MnP-type VAs, +2% biaxial strain parallel to (010) by MACE-MPA-0 (machine-learned potential) => energy difference ΔE with respect to the unstrained lattice 9.577 meV per atom, average of the two in-plane principal stresses (tension taken as positive) 4.845 GPa
cubic perovskite SrCoO3 (Pm-3m), +1% biaxial strain in the (001) plane by DFT (PBE) => magnetic moment per atom 0.48 Bohr magnetons per atom; vs lab value: SrCoO3 (Pm-3m): net moment = 0.5 μB/atom (on a bulk sample)